First-principles data

PET-OMat-S (machine-learned potential) gives cubic MgLa2S4 (Fd-3m) (at 3 GPa) a cell volume per atom of 26.9 Å3/atom. DFT-PBEsol predicts that IrCu3 (Pmm2) has a cell volume per atom of 12.2 Å3/atom. DFT-PBEsol gives orthorhombic PtCu4 (Immm) (+2.4% biaxial strain in the (001) plane) a cell volume per atom of 12.5 Å3/atom. MACE-MPA-0 (machine-learned potential) predicts that CoNi4Si10 (R-3m) (+1% uniaxial strain along [0001]) has a cell volume per atom of 13.4 Å3/atom. DFT-PBEsol gives monoclinic W3TeO12 (Cm) (at 5 GPa) a cell volume per atom of 13.5 Å3/atom. DFT-PBE gives TaWN2 (P3m1) (+1% uniaxial strain along [0001]) a cell volume per atom of 12.6 Å3/atom. DFT-PBE predicts that marcasite-type RuSb2 has a cell volume per atom of 22.4 Å3/atom. In the lab, it shows a volume of 21.05 Å³/atom (diffraction). PET-OMat-S (machine-learned potential) predicts that Cs2HgInBr6 (Fm-3m) (at 1.5 GPa) has a cell volume per atom of 35.2 Å3/atom. rev-vdW-DF2 predicts that hexagonal CoNbSe4 (P-6m2) (-0.5% biaxial strain in the (0001) plane) has a cell volume per atom of 19.5 Å3/atom. DFT (r2SCAN) gives wurtzite GaAs (P63mc) (-2.25% uniaxial strain along [11-20]) a cell volume per atom of 22.6 Å3/atom. Experimentally, unstrained GaAs (F-43m) has a volume of 22.59 Å³/atom (diffraction). DFT-PBE gives D022 TiAl3 (I4/mmm) a cell volume per atom of 15.9 Å3/atom. GFN1-xTB (tight binding) gives AlB5P6 (Amm2) a cell volume per atom of 17.6 Å3/atom. DFT-PBEsol gives cubic Ru2NiAl (Fm-3m) (at 6 GPa) a cell volume per atom of 12.3 Å3/atom. PET-OMAD-S (machine-learned potential) gives InNaO (P4/mmm) a cell volume per atom of 16.7 Å3/atom. MACE-MPA-0 (machine-learned potential) gives tetragonal perovskite SrRuO3 (I4/mcm) (+2.4% uniaxial strain along [100]) a cell volume per atom of 12.6 Å3/atom. When unstrained SrRuO3 (Pnma) is measured, the volume is 12.08 Å³/atom (diffraction). DFT (r2SCAN) predicts that cubic HfO2 (Fm-3m) has a cell volume per atom of 10.6 Å3/atom. In experiments on it, the volume is 11.15 Å³/atom (diffraction).